Simulation summary

Q: What does HISS give for orthorhombic titanium vanadium oxide (TiVO4) [#31]?
A: The volume is 11 Å³/atom.

Q: What does PET-OMat-S (machine-learned potential) give for rhombohedral platinum palladium silicide (PtPdSi4) [#166]?
A: The volume is 16 Å³/atom.

Task: estimate the PET-OMat-S (machine-learned potential) result for rhombohedral intermetallic MgNi4Ga3 [#166] (at 2 gigapascals).
Answer: volume 12 Å³/atom

Task: estimate the LAK result for Al3BAs3Sb [Amm2].
Answer: volume 23 Å³/atom

Q: What does MACE-MPA-0 (machine-learned potential) give for tetragonal intermetallic Ti10Mn8FeCu [#139]?
A: The volume is 13 Å³/atom.

Task: estimate the PBEsol result for trigonal In6P4AsSb [#156] (at 1.5 gigapascals).
Answer: volume 26 Å³/atom

Task: estimate the PBEsol result for trigonal intermetallic PdCo2PtSn2 [#156].
Answer: volume 15 Å³/atom

Task: estimate the PBEsol result for A-type yttrium(III) oxide [#164] (ε_[11-20] = -2%, uniaxial).
Answer: volume 13 Å³/atom
In experiments on unstrained Y2O3 (Ia-3), the volume is 14.87 Å³/atom (diffraction).

Task: estimate the MEAM (force field) result for tetragonal intermetallic TiPd2 [#139] (at 20 gigapascals).
Answer: volume 14 Å³/atom

Task: estimate the PBEsol+U result for trigonal RbNiO6I [#149] (at 4.5 gigapascals).
Answer: volume 14 Å³/atom

Task: estimate the PBEsol result for monoclinic SnHg2STe2 [#12].
Answer: volume 26 Å³/atom

Task: estimate the PBEsol result for orthorhombic Sc4GeSe3 [#65].
Answer: volume 20 Å³/atom